DFT results

Within PBEsol, TiSiS (space group P4/nmm) (compare: mixture) is found to have an E<sub>g</sub> (PBEsol) of 0.00 eV. RbSrSb (space group P4/nmm) was studied in DD-RSH-CAM with spin-orbit coupling, where its calculated band gap equals 2.29 eV. Within PBEsol, MgIrSn (space group F-43m) is found to have a density of 9.25 g/cc and an electronic DOS g(E<sub>F</sub>) of 0.51 per eV per atom. Within PBEsol, Pd<sub>3</sub>Sn<sub>2</sub>Se<sub>2</sub> (space group R-3m) (wavelength: 633, thickness: 10) is found to have a volume-normalized absorption cross-section of a small spherical particle in water, averaged over λ = 700–1350 nm of 4.9 μm² per μm³ and a ⟨ε<sub>2</sub>^inter⟩ (λ = 800–2500 nm) of 28.8. Within r²SCAN+rVV10, YScBrCl<sub>2</sub> (space group C2/m) is found to have a frequency of the lowest Γ-point optical mode of 70 cm-1 and a highest phonon frequency at Γ with the non-analytical term correction of 283 cm-1. Within r²SCAN+rVV10, KH<sub>2</sub>Br<sub>3</sub> (space group C2/c) is found to have a density of 3.13 g/cc, a decomposition energy (negative if stable) of 29 meV atom⁻¹ and a cohesive energy of the solid of 2.50 eV/atom. Within HSE06, Ga<sub>4</sub>SiS<sub>4</sub> (space group I-4) is found to have a calculated min. direct gap of 3.14 eV. Within r2SCAN, Cs<sub>2</sub>NaTa(O<sub>2</sub>)<sub>4</sub> (space group I-42m) (remark: without LO-TO splitting) is found to have a highest Γ-point phonon frequency of 896 cm-1. Y<sub>2</sub>Ti<sub>3</sub>O<sub>9</sub> (space group P1) was studied in a learned potential, on a structure that the potential relaxed and DFT didn't, where its MLIP-relaxed volume (no DFT relaxation) equals 11.68 A^3/atom, its E<sub>f</sub> (MLIP energy and geometry, not DFT-relaxed) equals -3.524 eV/atom and its ML-potential decomposition energy (negative if stable, structure relaxed by the potential and not by DFT) equals 70 meV atom⁻¹. Within a learned potential, quasi-harmonic to first order, on a structure that the potential relaxed and DFT didn't, YCoB<sub>4</sub> (space group Pbam) is found to have a thermal expansion coefficient along the c axis at room temperature from a machine-learned potential of 10.3 ×10⁻⁶ K⁻¹. Within r²SCAN+rVV10, Mg3AsBr3 (space group Pm-3m) is found to have a magnetic moment per atom of 0.00 μB/atom. AgRhS<sub>2</sub> (space group P-31m) was studied in r2SCAN, where its volume equals 18.6 A^3/atom. Within anisotropic Eliashberg theory in PBEsol, with spin-orbit coupling, B2 MgTl (space group Pm-3m) is found to have an anisotropic Eliashberg T<sub>c</sub> with SOC of 2.0 K. Os<sub>2</sub>AlSi (space group Fm-3m) was studied in phonons alone in PBEsol, at 300 K, where its electron λ<sub>mfp</sub>(300 K) equals 10.7 nm. Within HSE06, Y2Se3 (space group Pnma) is found to have a calculated band gap of 1.05 eV. Within r²SCAN+rVV10, BaHgSiTe<sub>4</sub> (space group I-4) is found to have a magnetic moment per atom of 0.00 μB/atom. Mg<sub>2</sub>HgIn (space group P4/mmm) was studied in r2SCAN, where its minimum over directions of the r2SCAN phonon-limited resistivity ρ at room temperature equals 5.97 micro-ohm cm, its resistivity ratio of the least conductive to the most conductive direction at the r2SCAN level equals 1.03, its phonon-limited resistivity at 77 K from the Ziman formula (r2SCAN) equals 1.29 micro-ohm cm, its r2SCAN phonon-limited TCR at room temperature equals 0.345 % per K, its electron transport lifetime τ<sub>tr</sub> at room temperature (Drude model, r2SCAN) equals 8.9 fs and its r2SCAN plasma frequency equals 9.52 eV. Within r²SCAN+rVV10, LiGeSbTe<sub>3</sub> (space group P3<sub>1</sub>) is found to have a magnetic moment per atom of 0.00 μB/atom. Ti<sub>4</sub>AlSi<sub>7</sub> (space group I-4m2) was studied in r2SCAN, where its calculated band gap equals 0.00 eV. Within r2SCAN, LuIr2BeSi (space group I4mm) is found to have a magnetic moment per atom of 0.00 μB/atom. Within harmonic phonons (r²SCAN+U, with PBE+U's Born charges), NiO (space group Fm-3m) is found to have a lowest q = 0 optical phonon wavenumber at the r2SCAN+U level (negative for an unstable mode) of 380 cm-1, a r2SCAN+U maximum zone-center phonon frequency without the nonanalytic correction of 395 cm-1, a minimum phonon frequency over cell-doubling q-points calculated with r2SCAN+U (negative values indicate imaginary modes) of 182 cm-1, an imaginary soft-mode frequency from r2SCAN with a Hubbard U correction (most negative value, 0 if none) of 0 cm-1, a phonon ω<sub>max</sub> (r2SCAN+U) of 588 cm-1 and an average phonon frequency (r2SCAN+U) of 325 cm-1. Experiment gives NiO (Fm-3m) a highest zone-centre phonon of 399 cm⁻¹ (at room temperature, by infrared reflectivity, on a single crystal). Sc<sub>3</sub>AlO (space group Pm-3m) was studied in linear response in PBEsol, where its electron-phonon mass enhancement parameter λ equals 0.33. Within r2SCAN, ZrIn<sub>3</sub> (space group Pm-3m) is found to have a line resistivity at 8 nm linewidth and 300 K (square cross-section, r2SCAN) of 33.0 micro-ohm cm. Na<sub>3</sub>SeF (space group Pm-3m) was studied in r²SCAN+rVV10, where its volume equals 17.7 A^3/atom. Within r²SCAN+rVV10, fcc scandium (spin polarisation off) is found to have a volume of 24.9 A^3/atom. Experiment gives Sc (Fm-3m) a volume of 23.41 Å³/atom (diffraction). Within PBEsol, at 300 K with vibrations, rubidium hydroxide (space group Cmc2<sub>1</sub>) is found to have a vibrationally corrected PBEsol equilibrium volume at room temperature of 15.89 A^3/atom. L12 LuPt<sub>3</sub> was studied in phonons alone in r²SCAN, at 300 K, where its electron λ<sub>mfp</sub> (300 K, r2SCAN) equals 10.1 nm. Within r2SCAN, CsCuS<sub>2</sub> (space group Cmcm) is found to have a volume of 35.4 A^3/atom. half-Heusler LiCdP (space group F-43m) was studied in r2SCAN (remark: without LO-TO splitting), where its highest Γ-point phonon frequency equals 292 cm-1. Within HSE06, on the structure from r²SCAN, HfO(ClO<sub>2</sub>)<sub>2</sub> (space group I2<sub>1</sub>2<sub>1</sub>2<sub>1</sub>) is found to have a high-frequency dielectric constant (HSE06) of 2.93. Within r²SCAN+U, fluorite-type magnesium fluoride is found to have a calculated band gap of 7.34 eV. Measurements on MgF2 (P42/mnm) find a band gap of 12.4 eV (reflectance). Within r²SCAN+rVV10, Cs<sub>2</sub>LiVO<sub>4</sub> (space group Pmn2<sub>1</sub>) is found to have an E<sub>form</sub> of -2.46 eV/atom.